Simulation summary

formula & symmetry & system & theory & remark & result & measured \\
\hline
P3Cl14Br & I4/m & - & hybrid DFT (HSE06) & - & cell volume per atom 29 Å3/atom & - \\
GaAl5N5Sb & P3m1 & - & mBEEF & - & density of states within about 0.4 eV of the Fermi energy 0.092 states/eV per atom & - \\
In₂MgO₆Sn & P-3m1, No. 164 & - & rev-vdW-DF2 & - & formation energy from the elements -1.8 eV per atom & - \\
B2 GaRu & Pm-3m, No. 221 & +1.5% biaxial strain in the (001) plane & DFT (r2SCAN) & - & density of states within about 0.2 eV of the Fermi energy 0.846 states/eV per atom; avg. Fermi velocity v_F 5.051 10⁵ m/s; strain-induced change in total energy 5.630 meV/atom; avg. in-plane stress (+ = tension) 4.554 GPa & - \\
CdPd₆Sb & P4/mmm, No. 123 & - & PET-OMAD-S (machine-learned potential) & - & C44 67.36 GPa; ν_H 0.358; polycrystalline longitudinal sound velocity 4.446 km/s; transverse elastic wave velocity in the polycrystal 2.089 km/s; Debye temperature from elastic constants 280.1 K & - \\
LaNO₂Zr & Pmma, No. 51 & - & DFT (PBEsol) & - & formation energy from the elements -2.8 eV per atom & - \\
SiO2 & P212121 & +2% biaxial strain in the (010) plane & DFT (PBEsol) & - & hole effective mass m_h* harmonically averaged over directions 1.667 m_0; strain-induced change in total energy 0.723 meV/atom; avg. in-plane stress (+ = tension) 0.771 GPa & - \\
CoAg6 & R-3m & - & MACE-MPA-0 (machine-learned potential) & without LO-TO splitting & highest Γ-point phonon frequency 180 cm-1 & - \\
scandium digermanide & Cmcm, No. 63 & - & TM & - & density of states within about 0.2 eV of the Fermi energy 0.392 states/eV per atom & - \\
FePt₂Zn & P4/mmm, No. 123 & +2.4% biaxial strain in the (001) plane & DFT-LDA & - & avg. in-plane stress (+ = tension) 5.750 GPa & - \\
FeMn & Cmmm, No. 65 & +2.4% biaxial strain in the (010) plane, other dimensions held & HSE12s & - & calculated energy gap 0.0 eV & - \\
Mg3BN3 & P63/mmc & - & DFT (PBEsol) & - & cell volume per atom 12 Å3/atom & volume = 12.46 Å³/atom (diffraction) \\
MnPd & P4/mmm, No. 123 & +2% biaxial strain in the (001) plane & hybrid DFT (HSE06) & not the ground state & density of states within about 0.2 eV of the Fermi energy 0.314 states/eV per atom; DOS spin polarization near E_F -18.55 %; largest on-site spin moment 4.377 μB & unstrained MnPd (CuAuI type, P4/mmm): ordered moment = 4.4 μB (for Mn, 298 K, neutron diffraction) \\
WMoSSe2Te & P3m1 & +2% biaxial strain in the (0001) plane & rev-vdW-DF2 & - & strain-induced change in total energy 10.44 meV/atom; avg. in-plane stress (+ = tension) 3.864 GPa & - \\
Ca2MgNi4Al3 & P-4m2 & - & DFT (r2SCAN) & - & density of states within about 0.2 eV of the Fermi energy 0.551 states/eV per atom & - \\
CoNbSe₂ & P-4m2, No. 115 & - & rVV10 & - & density of states within about 0.2 eV of the Fermi energy 0.746 states/eV per atom; avg. Fermi velocity v_F 1.690 10⁵ m/s; DOS spin polarization near E_F -1.08 %; largest on-site spin moment 0.656 μB; magneto-crystalline anisotropy energy (MAE) per volume (positive values favour an easy axis) -0.331 MJ/m³; m_L (most magnetic element) 0.025 μB & - \\